Calculated properties

We ran SevenNet-l3i5 (machine-learned potential) on HfSi4V2Zr in Pmm2 (external pressure of 2.5 GPa) (remark: doubtful: it relaxed to a cell whose proportions differ from the given one's by over 8%) and found that its V/N is 15 A^3/atom.
When CuTa in Cmcm is calculated with GGA-PBEsol, the V/N is 15 A^3/atom.
When AuPt in Imma is calculated with RPBE, the V/N is 17 A^3/atom.
When GeHf2O8Ti in P-42m is calculated with CHGNet 0.3.0 (machine-learned potential), the V/N is 11 A^3/atom.
When LaNO2Ti in Pmma is calculated with GGA-PBEsol, the V/N is 12 A^3/atom.
When AlGa4In3Sb8 in R3m is calculated with GGA-PBE, the V/N is 32 A^3/atom.
When GeSi7C8 in R3m is calculated with PET-OMat-S+D3(BJ) (machine-learned potential), the V/N is 10 A^3/atom.
When β-cristobalite silica in I-42d is calculated with GGA-PBE, the V/N is 16 A^3/atom. When SiO2 (P3121) is measured, the volume is 12.62 Å³/atom (diffraction).